DFT results

Task: estimate the vdW-DF result for MgAgScTe3 in Cm, No. 8.
Answer: electron effective mass 1.09 m₀

Q: What does MACE-MPA-0 (machine-learned potential) give for NiB in Cmcm, No. 63 (ε_[010] = -1.5%, uniaxial) (remark: without LO-TO splitting)?
A: The highest phonon wavenumber at q = 0 (without LO–TO splitting) is 706 cm^-1.

Task: estimate the r²SCAN+D3(BJ)-ATM result for RbMgP3O6 in R3, No. 146.
Answer: E_f -2.08 eV atom⁻¹

Q: What does r²SCAN give for Zr2TiNbN4 in P3m1?
A: The a-axis length is 3.070 Å, the unit-cell edge length c is 10.84 Å, the ρ is 7.115 g cm⁻³ and the mean NN distance is 2.212 Å.

Q: What does SCAN0 give for PbCd2Hg2Se5 in I-4m2?
A: The calculated Eg is 1.38 eV.

Task: estimate the r²SCAN+SOC result for LaScGa4 in P6/mmm, No. 191.
Answer: mean atomic volume 20.3 Å3/atom

Task: estimate the DD-r²SCANH+SOC result for Ca2LaTaO6 in C2/m (+3.38% shear strain between [100] and [010]).
Answer: calculated Eg 5.96 eV

Task: estimate the HSE06 result for Na2MoO2Se2 in C2/c (on the lattice of Na2MoO2S2) (remark: doubtful: it relaxed to a cell whose proportions differ from the given one's by over 8%; without LO-TO splitting).
Answer: highest phonon wavenumber at q = 0 (without LO–TO splitting) 937 cm^-1

Q: What does r²SCAN give for hexagonal Pd2Ge in P-62m (-1% biaxial strain in the (0001) plane)?
A: The mean atomic volume is 15.0 Å3/atom.

Task: estimate the AK13 result for CaSnAs2 in I-42d.
Answer: mean high-frequency relative permittivity 7.724 and directionally averaged long-wavelength refractive index 2.779

Task: estimate the HSE12 result for VFeF6 in R-3, No. 148.
Answer: mean atomic volume 13.4 Å3/atom

Q: What does r²SCAN give for ordered In0.5Ga0.5Se in P-1, No. 2?
A: The mean atomic volume is 27.8 Å3/atom.

Q: What does r²SCAN give for TiV3C2N2 in I4/mmm, No. 139?
A: The mean atomic volume is 9.0 Å3/atom.

Q: What does mBEEF give for HfVInN in P-3m1, No. 164?
A: The calculated Eg is 0.00 eV.

Task: estimate the PBEsol result for Ta6PtSn in Pm-3, No. 200 (remark: without LO-TO splitting).
Answer: highest phonon wavenumber at q = 0 (without LO–TO splitting) 209 cm^-1

Q: What does PBEsol give for MgSe in R3m, No. 160 (ε_[1-100] = +1%, uniaxial) (remark: without LO-TO splitting)?
A: The highest phonon wavenumber at q = 0 (without LO–TO splitting) is 305 cm^-1.

Task: estimate the rev-vdW-DF2 result for Ba2MgIn3 in Cm, No. 8 (external pressure of 1 GPa).
Answer: mean atomic volume 32.4 Å3/atom

Task: estimate the LDA result for YNiGe in P63/mmc, No. 194.
Answer: DOS within ~0.2 eV of EF 0.751 states/eV per atom

Task: estimate the mBEEF result for AlW2Mo5 in I4/mmm, No. 139.
Answer: DOS within ~0.2 eV of EF 0.683 states/eV per atom

Task: estimate the r²SCAN+SOC result for CuTi2As3 in P-4m2 (on the lattice of CuHf2As3).
Answer: DOS within ~0.2 eV of EF 0.538 states/eV per atom

Task: estimate the MACE-MPA-0 (machine-learned potential) result for RbMgRhH6 in F-43m, No. 216.
Answer: E_f -0.17 eV atom⁻¹

Q: What does PBEsol give for WSnO4 in Pnna?
A: The mean atomic volume is 13.6 Å3/atom.
As measured, it has a volume of 13.65 Å³/atom (diffraction).

Q: What does optB86b-vdW give for CaIr2BP in I4mm, No. 107?
A: The DOS within ~0.2 eV of EF is 0.269 states/eV per atom.

Q: What does N12 give for CdY2Ag in Fm-3m?
A: The bulk modulus is 66 GPa.

Q: What does r²SCAN give for K2NaI2Br in Immm, No. 71?
A: The mean atomic volume is 38.6 Å3/atom.

Task: estimate the PBEsol result for ordered CsMg0.5Cd0.5As in P-4m2, No. 115.
Answer: mean atomic volume 30.2 Å3/atom

Q: What does OFR2 give for ScRhPt2 in P4/mmm, No. 123 (ε_[100] = -2%, uniaxial)?
A: The DOS within ~0.2 eV of EF is 0.817 states/eV per atom, the mean magnitude of the group velocity on the Fermi surface is 4.349 10⁵ m/s, the strain energy per atom is 4.336 meV per atom and the uniaxial stress (+ tensile, − compressive) is -4.291 GPa.

Task: estimate the OFR2 result for C49-TiSi2 ((100) biaxial strain, ε = +2%).
Answer: mean atomic volume 14.5 Å3/atom
Measurements on unstrained TiSi2 (Fddd) find a volume of 14.14 Å³/atom (diffraction).

Q: What does HSE06 give for Ga4NP2Bi in Pmm2?
A: The DOS within ~0.2 eV of EF is 0.154 states/eV per atom.

Q: What does MACE-MPA-0 (machine-learned potential) give for Sr6As3I2Cl in C2/m, No. 12?
A: The E_f is -1.58 eV atom⁻¹.

Q: What does HSE06 give for RuCu2Al in F-43m?
A: The frequency of the lowest Γ-point optical mode (negative values denote imaginary frequencies) is 174.5 cm^-1.

Task: estimate the r²SCAN result for Zn2OS in Pmmn.
Answer: electron effective mass 0.26 m₀